Compound & Space group & System & Theory & Remark & Result & experimental value \\
\hline
ScVNO & P4/mmm & - & HSE06 hybrid DFT & - & maximum site-projected spin moment 2.449 μB & - \\
rhombohedral NdMgPO & R-3m, no. 166 & - & TASK & - & maximum site-projected spin moment 2.887 μB & - \\
BaSc2FeO6 & R-3 & - & HSEsol & - & maximum site-projected spin moment 2.029 μB & - \\
Fe3As2O8 & P-1 & +1% biaxial strain in the (001) plane & r2SCAN meta-GGA & - & maximum site-projected spin moment 3.486 μB; strain-induced change in total energy 1.167 meV/atom; average in-plane stress (tensile positive) 1.563 GPa & - \\
monoclinic Ge$_{2}$MnSe$_{4}$ & C2/m, no. 12 & parallel spins & DFT (PBEsol) & - & maximum site-projected spin moment 3.508 μB & - \\
trigonal BaCo$_{2}$F$_{6}$ & P-31m, no. 162 & - & TASK & - & maximum site-projected spin moment 2.803 μB & - \\
rhombohedral Cd$_{3}$MnTe$_{4}$ & R3m, no. 160 & ferromagnetic & r2SCAN meta-GGA & - & maximum site-projected spin moment 4.444 μB & - \\
tetragonal Co$_{2}$PdGeSi$_{2}$ & P4/mmm, no. 123 & - & PBEsol+SOC & - & maximum site-projected spin moment 0.510 μB; magnitude of the largest atomic orbital magnetic moment 0.023 μB & - \\
monoclinic PbCoF$_{4}$ & C2/m, no. 12 & - & optPBE-vdW & - & maximum site-projected spin moment 2.673 μB & - \\
rhodochrosite (MnCO3) & R-3c & +1% uniaxial strain along [0001] & mBJ & - & maximum site-projected spin moment 4.601 μB & unstrained MnCO3 (calcite, R-3c): ordered moment 5 μB (for Mn) \\
tetragonal oxygen & P4$_{1}$2$_{1}$2, no. 92 & - & SCAN+rVV10 & - & maximum site-projected spin moment 0.834 μB & - \\
K2UF6 & P-62m & - & LDA+U & - & maximum site-projected spin moment 1.676 μB & - \\
triclinic Ba₂LaRuO₆ & P-1 & - & DFT-LDA & - & maximum site-projected spin moment 1.844 μB & ordered moment 1.96 μB (powder, for Ru, neutron diffraction) \\
monoclinic C$_{14}$H$_{20}$CuF$_{12}$N$_{2}$O$_{2}$ & P2/c, no. 13 & P = 1.5 GPa & LDA+U & - & maximum site-projected spin moment 0.565 μB & - \\
LiCoCl3 & Cmc21 & - & HSE06+D3(BJ) & - & maximum site-projected spin moment 2.645 μB & - \\
hexagonal Zr$_{2}$FeZn$_{3}$ & P6$_{3}$/mmc, no. 194 & - & SOGGA11 & doubtful & maximum site-projected spin moment 1.620 μB & - \\
Ba2Cu2Cr2TeS5 & Pm & - & DFT-LDA & - & maximum site-projected spin moment 2.782 μB & - \\
tetragonal Cs$_{2}$MnF$_{5}$ & P4/mmm, no. 123 & biaxial ε$_{∥}$ = +1%, (001) plane & r2SCAN meta-GGA & not the ground state & maximum site-projected spin moment 3.303 μB & - \\
C10H24Cu2N4O8 & P-1 & at 4 GPa & r²SCAN+D3(BJ)+SOC & not the ground state & maximum site-projected spin moment 0.609 μB; magnitude of the largest atomic orbital magnetic moment 0.043 μB & - \\
tetragonal Cs$_{2}$RhF$_{5}$ & P4/mmm, no. 123 & - & WC & - & maximum site-projected spin moment 0.098 μB & - \\
cubic MnCo$_{7}$ & Fm-3m, no. 225 & +1% (110) biaxial strain, out-of-plane dimension fixed & DFT (PBEsol) & - & maximum site-projected spin moment 2.351 μB; strain-induced change in total energy 2.424 meV/atom & - \\
rhombohedral Ca$_{3}$Sc$_{2}$Ni$_{13}$ & R-3m, no. 166 & - & DFT (PBE) & - & maximum site-projected spin moment 0.280 μB & - \\
CdNiC2O6 & R-3 & - & r²SCAN+rVV10 & - & maximum site-projected spin moment 1.714 μB & - \\
orthorhombic Ca$_{2}$MnSe$_{3}$ & Cmcm, no. 63 & magnetic moments reversed on every other (001) plane & DFT-LDA & - & maximum site-projected spin moment 3.970 μB & - \\
orthorhombic CaV$_{2}$O$_{5}$ & Pmmn, no. 59 & - & BEEF-vdW & not the ground state & maximum site-projected spin moment 0.977 μB & - \\
rhombohedral LiHoO$_{2}$ & R-3m, no. 166 & - & PBEsol+SOC & - & maximum site-projected spin moment 3.719 μB; magnitude of the largest atomic orbital magnetic moment 3.119 μB & - \\
MnPtSe3S & Pm & spins parallel & optB86b-vdW & - & maximum site-projected spin moment 2.803 μB & - \\
monoclinic Mn$_{6}$S$_{3}$SeTe$_{2}$ & Cm, no. 8 & - & HSE06 hybrid DFT & - & maximum site-projected spin moment 4.557 μB & - \\
monoclinic Ca$_{4}$VBi$_{5}$O$_{13}$ & Pm, no. 6 & - & PBE+U & - & maximum site-projected spin moment 1.890 μB & - \\
trigonal TaTi$_{2}$O$_{6}$ & P-31c, no. 163 & - & HSE06 hybrid DFT & - & maximum site-projected spin moment 0.810 μB & - \\
monoclinic HNiOCl & Cm, no. 8 & spiral magnetic structure, 120° turn angle & BLYP & - & maximum site-projected spin moment 1.512 μB; magnetic energy difference E − E(FM start) -6.324 meV per Ni atom & - \\
Rb2MoF6 & P-3m1 & - & HSE12s & doubtful: the cells may be in different spin or electronic states, so their differences needn't come from the stated change & maximum site-projected spin moment 1.757 μB & - \\